DFT results

## zinc-blende MgSe (F-43m, no. 216), platinum-on-magnesium substitution, on 1 of 27 sublattice sites
PBEsol results
total spin magnetic moment of the cell: 2 μ_B
highest spin magnetic moment among all atomic sites: 0.816 μ_B

## CrHfPt6 (P4/mmm, no. 123), neutral platinum vacancy defect (next to 2 Cr, 2 Hf and 8 Pt), periodic cell with 32 atoms
HSE06 results
average DOS within approximately ±0.4 eV of the Fermi level: 0.491 states/eV per atom
DOS spin polarization near EF: 15.26 %
total spin magnetic moment of the cell: 14.02 μ_B
highest spin magnetic moment among all atomic sites: 3.574 μ_B

## Al5CaNiPd (Imm2, no. 44)
HSE06 results
average DOS within approximately ±0.2 eV of the Fermi level: 0.268 states/eV per atom

## Mg3RhAl3Si2 (P-62m), (10-10) surface, 5.8 Å film
PBEsol results
surface energy: 1.16 J m⁻²

## V4N3, (100) film, about 8 Å thick
HSE06 results
average DOS within approximately ±0.2 eV of the Fermi level: 0.414 states/eV per atom

## AgSn5 (Cmmm, no. 65)
PBEsol results
remark: doubtful: it relaxed to a cell whose proportions differ from the given one's by over 8%
mean atomic volume: 24.7 Å³ per atom

## Co4Ga5Mn (P4/mmm, no. 123)
PBEsol results
unit cell dimension a: 2.798 Å
c-axis lattice parameter: 14.96 Å
theoretical density: 9.066 g/cm^3
mean nearest-neighbour distance: 2.466 Å
minimum interatomic distance: 2.448 Å

## CTeY3 (Cmcm, no. 63), titanium-on-yttrium substitution (14-fold site), on 1 of 18 sublattice sites
r2SCAN results
average DOS within approximately ±0.4 eV of the Fermi level: 0.656 states/eV per atom

## CLiO2 (P21/c, no. 14)
PBEsol results
remark: doubtful
unit cell dimension a: 3.987 Å
lattice parameter b: 4.764 Å
measured: a = 3.4 Å (diffraction, on the paper's own axes)

## Al2TiV(1 1 0) surface (P4/mmm, no. 123), 7.7 Å thick layer
PBEsol results
average DOS within approximately ±0.2 eV of the Fermi level: 0.898 states/eV per atom

## YInBi2 (P4/mmm)
OFR2 results
average DOS within approximately ±0.2 eV of the Fermi level: 0.513 states/eV per atom
mean Fermi speed: 6.838 10⁵ m/s

## Ba2MnSi3 (Fmmm, no. 69)
r2SCAN results
mean atomic volume: 26.6 Å³ per atom